First-principles data

LAK gives potassium antimony hexafluoride (KSbF<sub>6</sub>) [R-3] an average volume per atom of 14 Å³/atom.
r2SCAN+rVV10 predicts that Au<sub>5</sub>Rh<sub>3</sub>Ti<sub>4</sub> [C2/m] has an average volume per atom of 16 Å³/atom.
r2SCAN+rVV10 predicts that WB [P21/m] has an average volume per atom of 10 Å³/atom. Measurements on WB (I41/amd) find a volume of 10.27 Å³/atom (diffraction).
rVV10 gives Pt3Te2Se4 [Cm] an average volume per atom of 23 Å³/atom.
PET-OMat-S (machine-learned potential) predicts that NiAuAl2 [R3m] has an average volume per atom of 15 Å³/atom.
SOGGA11 predicts that MgPt2Si2 [C2/m] has an average volume per atom of 17 Å³/atom.
hybrid DFT (HSE06) gives Ge7S3Se4 [R3m] an average volume per atom of 22 Å³/atom.
DFT (r2SCAN) predicts that Zn<sub>2</sub>Mg<sub>2</sub>CdSe<sub>5</sub> [R3m] has an average volume per atom of 25 Å³/atom.